DFT results

tetragonal PbWO4 (space group I41/amd, tetragonal) | DFT-PBE (remark: without LO-TO splitting) | highest optical phonon frequency at Γ: 918 cm⁻¹; vs lab value: PbWO4 (scheelite, I41/a): highest zone-centre phonon = 906 cm⁻¹ (300 K, Raman scattering)
wurtzite InN, -0.75% (0001) biaxial strain | PBE+D3(BJ) | minimum optical phonon frequency ω_min at the Γ point (imaginary modes negative): 79.63 cm⁻¹
rhombohedral Ga5AlAs3Sb3 (space group R3, rhombohedral) | DFT-PBEsol | average volume per atom: 25.7 Å3/atom
zinc blende ZnS, +2% (001) biaxial strain | PET-OMAD-S (machine-learned potential) | average volume per atom: 19.5 Å3/atom; vs lab value: unstrained ZnS (F-43m): volume = 19.84 Å³/atom (diffraction)
rhombohedral VMn3Al2 (space group R-3c, rhombohedral) | DFT-PBE | unit-cell parameter a: 4.633 Å | c: 24.81 Å
trigonal FeCo2 (space group P-3m1, trigonal) | DFT-PBE (remark: doubtful: it includes the strain energy of another functional's geometry) | E_f: 0.06 eV/atom
monoclinic ScInN2 (space group C2/m, monoclinic), +1.6% (001) biaxial strain | DFT-PBE | unit-cell parameter a: 10.99 Å | cell length b: 3.323 Å | c: 5.583 Å | density: 6.211 g/cm^3 | mean nearest-neighbour distance: 2.280 Å | minimum distance from Sc to its nearest neighbors: 2.271 Å
trigonal Hf2GeSn (space group P3m1, trigonal) | PET-OMat-S (machine-learned potential) | average volume per atom: 25.4 Å3/atom
rhombohedral Li8TiO6 (space group R-3, rhombohedral), under 9 GPa | WC | reciprocal of the direction-averaged inverse hole effective mass: 1.166 m_e
tetragonal LiSbSe2 (space group I41/amd, tetragonal), -0.75% (100) biaxial strain | DFT-PBEsol | average volume per atom: 22.1 Å3/atom
tetragonal MgSnO2 (space group P4mm, tetragonal), under 4 GPa | PBEsol+D3 | electron effective mass: 0.42 m_e
orthorhombic CrFePtNi (space group Pmm2, orthorhombic) | MACE-MPA-0 (machine-learned potential) | Voigt–Reuss–Hill shear modulus: 86.95 GPa | Young's modulus E in the Hill approximation: 222.6 GPa | Voigt-Reuss-Hill Poisson ratio ν_VRH: 0.280 | polycrystalline longitudinal sound velocity: 4.938 km/s | isotropic aggregate VS: 2.729 km/s | elastic Debye temperature θD: 386.4 K
orthorhombic Ta3Nb (space group Cmmm, orthorhombic) | DFT-r2SCAN | electronic DOS in a window of about ±0.2 eV centered on the Fermi energy: 1.353 states/eV per atom | ⟨vF⟩: 4.652 10⁵ m/s
cubic BiGaH6 (space group Fm-3m, cubic), same cell size and shape as BiAlH6 | DFT-PBEsol | mean nearest-neighbour distance: 1.796 Å | average nearest-neighbor distance at the 6-coordinate Ga site: 1.754 Å
MnZnPCl, sheet | DFT-r2SCAN (remark: not the ground state) | net spin moment: 1.25 μ_B/atom
cubic TlMnF3 (space group Pm-3m, cubic), uniaxial [001] strain of +0.75% | r2SCANh | largest local magnetic moment (spin contribution): 4.612 Bohr magnetons; vs lab value: unstrained TlMnF3 (cubic perovskite, Pm-3m): ordered moment = 4.9 μB (for Mn, 4.2 K, neutron diffraction)